## CSi₇ (R3m, rhombohedral), (11-20)-oriented surface, slab thickness = 9.1 Å
PBEsol results
nearest-neighbor distance averaged over all atoms: 2.164 angstrom
film thickness measured between the outermost atomic centers: 8.356 angstrom
shortest interatomic distance: 1.810 angstrom

## intermetallic FePt₃ (Pmmm, orthorhombic)
EAM (force field) results
volume: 13.9 Å³ per atom
experiment: FePt3 (Pm-3m): volume = 14.42 Å³/atom (diffraction)

## intermetallic SrAg₂ (Imma, orthorhombic), (110)-oriented surface, slab thickness = 10.3 Å
RPBE results
electronic density of states near the Fermi level (within about 0.2 eV): 0.462 states/eV per atom

## Bi₃SbSeSTe₄, neutral Sb-on-Bi antisite (Sb_{Bi}) (next to 1 Se and 5 Te) in a sheet, 20-atom supercell, referenced to the pure elements
PET-OMat-S+D3(BJ) (machine-learned potential) results
formation enthalpy: 0.20 eV